DFT results

HSE predicts that Ta3Ti3Ge2Si (space group P-62m) (on the lattice of Zr3Ti3Ge2Si) has a calculated band gap of 0.00 eV.

DD-PBE0 gives Ti2Ru3Bi2 (space group R3m) a calculated band gap of 0.47 eV.

r²SCAN predicts that CuPt-ordered GaAs0.5P0.5 has a calculated minimum vertical band gap of 1.464 eV. In the lab, GaAs0.5P0.5 (alloy, F-43m) shows a smallest direct gap of 2.04 eV (polycrystal, 1e+17 carriers per cm³, 300 K, electroreflectance).

TPSS gives Pd2Cu (space group P63/mmc) a calculated band gap of 0.00 eV.

r2SCAN+rVV10 gives Ag3CuAl4 (space group P4/mmm) an average DOS within approximately ±0.2 eV of the Fermi level of 0.353 states/eV per atom.

GGA-PBEsol gives TiGaB (space group P-6m2) (+1% biaxial strain in the (0001) plane) a cell volume per atom of 12.1 Å^3/atom.

TASK gives Na2ThBr2I4 (space group C2/m) (remark: doubtful) a hole effective mass (harmonic mean over directions) of 1.952 m₀.

PET-OMat-S (machine-learned potential) gives ordered Mg0.75Cd0.25S (space group Cmmm) a cell volume per atom of 18.7 Å^3/atom.

r²SCAN predicts that MgCd3HgSe5 (space group R3m) has a calculated band gap of 0.65 eV.

r²SCAN predicts that Mg4ZnS2Se3 (space group Imm2) (+0.75% biaxial strain in the (001) plane) has a longest Se–X distance (X = first-shell neighbor) of 2.576 Å and a strain perpendicular to the (001) plane of -1.028 %.

HSE predicts that Zr2RuHg (space group P4/mmm) has a Debye temperature from elastic constants of 277.4 K.

r²SCAN predicts that CaRhGa3 (space group I4mm) has a cell volume per atom of 19.0 Å^3/atom.

r2SCAN+D3(BJ)-ATM gives Cs2NaLi3F6 (space group C2) an electron effective mass m* of 0.55 m₀.

BEEF-vdW predicts that 1T-niobium(IV) telluride (space group P-3m1) (-1.5% uniaxial strain along [1-100]) has a lowest q = 0 optical phonon frequency ν_opt (minus sign if imaginary) of 103.4 cm-1.

r2SCAN50 gives MgLuAlO4 (space group Imma) (+1% uniaxial strain along [010]) a calculated minimum vertical band gap of 8.380 eV.

r2SCAN+D3(BJ) gives Mg2BiSbO6 (space group R-3) an electron effective mass m* of 0.39 m₀.

GGA-PBEsol gives Rh5Ni (space group P4/mmm) (+2% uniaxial strain along [001], other dimensions held) an average DOS within approximately ±0.2 eV of the Fermi level of 1.522 states/eV per atom, a strain energy of 6.608 meV per atom and a uniaxial stress (+ tensile, − compressive) of 7.637 GPa.

GGA-PBEsol predicts that TaNi5 (space group Cmmm) (-2.25% biaxial strain in the (001) plane, other dimensions held) has an average DOS within approximately ±0.2 eV of the Fermi level of 0.760 states/eV per atom, a strain energy of 20.13 meV per atom and a mean in-plane stress (negative in compression) of -13.32 GPa.

GGA-PBEsol gives Rb2Na2MgZn3As4 (space group Fmm2) (remark: doubtful: the gap is so narrow that the bands may be inverted) a hole effective mass (harmonic mean over directions) of 0.428 m₀.

evGW0@r2SCAN gives Cs2KRbAg2P2 (space group Pm) a calculated band gap of 1.99 eV.

MVS predicts that CsLiZnTe2 (space group P3m1) has a hole effective mass (harmonic mean over directions) of 0.617 m₀.

LDA predicts that VSe (space group P63/mmc) (-0.8% biaxial strain in the (0001) plane) (remark: not the ground state) has a cell volume per atom of 15.9 Å^3/atom. When unstrained VSe (P63/mmc) is measured, the volume is 16.59 Å³/atom (diffraction).

GW (G0W0 from r2SCAN) predicts that Ga2AlPAs2 (space group Cm) has a calculated minimum vertical band gap of 2.435 eV.

TM predicts that W3V (space group P4/mmm) (remark: doubtful) has an average DOS within approximately ±0.2 eV of the Fermi level of 0.379 states/eV per atom.

GGA-PBEsol gives AuPAs (space group P3m1) (remark: doubtful) a mean Fermi speed of 9.846 10⁵ m/s.

rVV10 predicts that SnWS3Se (space group P3m1) (remark: without LO-TO splitting) has a highest Γ-point phonon frequency of 337 cm-1.

GGA-PBEsol predicts that V6IrAl (space group Pm-3) (remark: without LO-TO splitting) has a highest Γ-point phonon frequency of 369 cm-1.

GGA-PBEsol gives cubic Laves phase NbCr2 (-1.2% uniaxial strain along [110]) a calculated band gap of 0.00 eV.

DD-r2SCANH gives ordered Sn0.5Ge0.5O2 (space group Pmmm) (+4.5% uniaxial strain along [100]) a calculated band gap of 3.43 eV.

GGA-PBEsol gives WRu2Cu (space group P4/mmm) a calculated density of 13.73 g/cm3, a mean nearest-neighbour distance of 2.623 Å, a lattice parameter a of 2.755 Å, a cell length c of 7.160 Å and a mean Ru-site bond distance (CN = 12) of 2.683 Å.

HSE predicts that Cd3S2Se (space group Immm) has a calculated minimum vertical band gap of 0.701 eV.

HSE gives chromous sulfide (CrS) (space group P63/mmc) (remark: not the ground state; doubtful; without LO-TO splitting) a highest Γ-point phonon frequency of 282 cm-1.